HSE06 hybrid DFT predicts that Ga4HgP4Te in R3m, no. 160 has a mean atomic volume of 23 Å³/atom.
r2SCAN+D3(BJ) gives CrB-type niobium monoboride ((001) in-plane biaxial strain of +0.8%) a mean atomic volume of 11 Å³/atom. Experiment gives unstrained NbB (Cmcm) a volume of 11.39 Å³/atom (diffraction).
optB88-vdW predicts that Cu4Si2Ti3 in P-62m, no. 189 has a mean atomic volume of 14 Å³/atom.
r2SCAN meta-GGA predicts that Sc4BiSb3S4 in I4mm has a mean atomic volume of 23 Å³/atom.
rigid-ion Morse (force field) gives MgO2Zn in P-6m2, no. 187 (+0.8% [1-100] uniaxial strain) a mean atomic volume of 11 Å³/atom.
HSE12 gives D019 Fe3Sn (+1% [1-100] uniaxial strain) a mean atomic volume of 15 Å³/atom. In experiments on unstrained Fe3Sn (P63/mmc), the volume is 13.98 Å³/atom (diffraction).
r2SCAN meta-GGA predicts that magnesium germanium arsenide in Pna2_1, no. 33 has a mean atomic volume of 25 Å³/atom.
r2SCAN meta-GGA gives HgNiSi2Y in I-4m2, no. 119 a mean atomic volume of 17 Å³/atom.